formula, space group, system, experiment, method, atomic volume [Å^3/atom]
ordered In0.2Al0.8P0.8As0.2, I-4, -, -, r²SCAN, 21.9
IrPt5, C2/m, -, -, HSE, 15.0
Hg3ZnSe4, Amm2, -, -, r²SCAN, 27.8
GeI3, R-3, -, -, PET-OMAD-S+D3(BJ) (machine-learned potential), 36.7
Ti2SiGeO8, I-4m2, -, -, SevenNet-l3i5+D3(BJ) (machine-learned potential), 10.2
Al2InAs3, Cmc21, [001] axis strained uniaxially by -1.5%, -, GGA-PBEsol, 24.3
Au2In2Bi, P3m1, -, -, PET-OMAD-S (machine-learned potential), 24.6
C6H9N3S2, P21, +1.2% (001) biaxial strain, -, r²SCAN+D3(BJ), 11.8
CO2, P42/mnm, at 1 GPa, "CO2 (Pa-3) at ambient pressure: volume = 14.82 Å³/atom (150 K, diffraction)", HSE06+D3, 13.7
X2-Y2SiO5, C2/c, -, volume = 13.32 Å³/atom (diffraction), GGA-PBEsol, 13.2
Na2CuF4, P21/c, -1.2% (010) biaxial strain, unstrained Na2CuF4 (P21/c): volume = 12.26 Å³/atom (diffraction), PET-OMat-S (machine-learned potential), 12.7
Pt2Ge3, P-3m1, -, -, BLYP, 20.0